r2SCAN+rVV10 gives an As2Se2Te(101) slab in #12 a surface energy of 0.24 J/m².

DFT (PBEsol) gives θ-dinickel silicide in #194 a shear modulus of 67 GPa and a Young's modulus of 184 GPa. When Ni2Si (Pnma) is measured, the Young's modulus is 160.88 GPa.

DD-r2SCANH with spin-orbit coupling predicts that sodalite-type Al6O12Sr4Te has an excess of the least direct gap over the band gap by DD-r2SCANH of 0.00 eV.

r2SCAN meta-GGA gives the (210) surface plane of scandium oxide (Sc2O) in #227 a surface energy of 1.48 J/m².

r2SCAN+DMFT at 600 K with a fixed double counting, paramagnetic, with an assumed rate for phonons gives hexagonal Mn3Sn in P63/mmc a resistivity at 600 K by DMFT of 207 μΩ cm and a Seebeck coefficient at 600 K by DMFT of 5.5 μV/K.

Boltzmann equation in r2SCAN+U gives orthorhombic nickel(II) arsenate (remark: without scattering by spins) a ratio of the lattice thermal conductivity in r2SCAN+U at 300 K in the best direction to that in the worst of 1.28, a lattice thermal conductivity in r2SCAN+U at 300 K in the worst direction of 13.02 W/(m K) and a mean lattice thermal conductivity at 300 K by the Boltzmann equation in r2SCAN+U of 14.84 W/(m K).

r2SCAN meta-GGA gives the (211) surface of Sn3Te4 in Pm-3m (remark: perhaps lowered by a distortion) a surface energy of 0.08 J/m².

HSE06 hybrid DFT gives MnSc2Se4 in Fd-3m a theoretical band gap of 1.89 eV.

r2SCAN+U predicts that strontium vanadium oxide (SrV3O7) in #59 has a density of 3.92 g/cm³ and an energy above competing phases of 10 meV/atom.

r2SCAN meta-GGA predicts that the (010) surface plane of yttrium gallium sulfide (Y3GaS2) in #71 has a surface energy of 0.79 J/m².

r2SCAN meta-GGA predicts that barium zinc nitride (Ba2ZnN2) in #139 has a volume of 22.5 Å³ per atom. When it is measured, the volume is 22.51 Å³/atom (diffraction).

r2SCAN+rVV10 gives intermetallic Na12LiTl6 in #148 a density of 4.70 g/cm³, an energy above competing phases of 22 meV/atom, a cohesive energy of 1.66 eV/atom and a states at Fermi level of 0.49 per eV per atom.

Boltzmann equation in r2SCAN+D4, with Si's mass set to 72.6 gives SiTe (silicon monotelluride) in #36 (temperature: 300, mass of: Si, mass: 72.6) a share of the lattice thermal conductivity that is tunnelling between modes at 300 K by the Boltzmann equation in r2SCAN, with one element's mass changed of 0.26 %, a share of the heat-carrying phonons' scattering that is by four-phonon collisions at 300 K by the Boltzmann equation in r2SCAN, with one element's mass changed of 10.6 %, a free path beyond which half of the heat is carried at 300 K by the Boltzmann equation in r2SCAN, with one element's mass changed of 41.2 nm, a lattice thermal conductivity along a at 300 K by the Boltzmann equation in r2SCAN, with one element's mass changed of 12.61 W/(m K), a lattice thermal conductivity along b at 300 K by the Boltzmann equation in r2SCAN, with one element's mass changed of 1.20 W/(m K) and a lattice thermal conductivity along c at 300 K by the Boltzmann equation in r2SCAN, with one element's mass changed of 12.65 W/(m K).

r2SCAN meta-GGA predicts that Rb(O2)3 in C2/c has a largest atomic moment of 0.49 μB, a magnetisation of 0.00 T and a lead of parallel spins over the best other order of -7 meV per magnetic atom.

optB86b-vdW predicts that bismuth tin telluride (Bi2SnTe4) in #166 has an energy of formation of -0.25 eV per atom. In experiments on it, the formation enthalpy is -170.5 kJ/mol, or -0.2524 eV/atom (298 K, EMF).

r2SCAN+U predicts that calcium manganese oxide (CaMn2O4) in #14 has a volume of 12.4 Å³ per atom. Measurements on CaMn2O4 (Pbcm) find a volume of 10.84 Å³/atom (280 K, diffraction).